Simulation summary

rhombohedral Al₃VZr₂ in R3̄m, no. 166 (+2.4% uniaxial strain along [0001]) was studied in PET-OMat-S (machine-learned potential) (remark: without LO-TO splitting), where its top optical phonon equals 446 cm⁻¹.
Within LDA, orthorhombic BrCN in Pmmn, no. 59 (at 6 GPa) (remark: without LO-TO splitting) is found to have a top optical phonon of 2208 cm⁻¹. When BrCN (Pmmn) at ambient pressure is measured, the highest zone-centre phonon is 2190 cm⁻¹ (polycrystal, 78 K, Raman).
orthorhombic BeCd₃Se₂Te₂ in Pmm2, no. 25 was studied in r²SCAN (remark: without LO-TO splitting), where its top optical phonon equals 436 cm⁻¹.
Within HSE06+D3(BJ), monoclinic CdFO₂Sb in P2₁/m, no. 11 (+1% biaxial strain in the (100) plane) (remark: without LO-TO splitting) is found to have a top optical phonon of 686 cm⁻¹.
Sc2InYN4 in P2/m was studied in N12 (remark: without LO-TO splitting), where its top optical phonon equals 610 cm⁻¹.
orthorhombic AlCu in Pnma, no. 62 (on the lattice of AuAl) was studied in HSE06 (remark: without LO-TO splitting), where its top optical phonon equals 270 cm⁻¹.
Within r²SCAN, trigonal Co₂Ge₂LaZr in P3̄m1, no. 164 (remark: without LO-TO splitting) is found to have a top optical phonon of 241 cm⁻¹.
cubic CSnTi₃ in Pm3̄m, no. 221 was studied in PBEsol (remark: without LO-TO splitting), where its top optical phonon equals 639 cm⁻¹.
Within PBEsol, rhombohedral ordered SnS₁.₅Se₀.₂₅Te₀.₂₅ in R3m, no. 160 (remark: without LO-TO splitting) is found to have a top optical phonon of 299 cm⁻¹.
monoclinic AuBi₃Co in P2₁/m, no. 11 (+2% biaxial strain in the (001) plane, other dimensions held) was studied in PBEsol (remark: without LO-TO splitting), where its top optical phonon equals 226 cm⁻¹.
Within PET-OMAD-S (machine-learned potential), monoclinic As₃BaW in C2/m, no. 12 (at 3 GPa) (remark: without LO-TO splitting) is found to have a top optical phonon of 295 cm⁻¹.
cubic ordered Mg₀.₅Cd₀.₅In₂O₄ in F4̄3m, no. 216 was studied in PBEsol (remark: without LO-TO splitting), where its top optical phonon equals 606 cm⁻¹.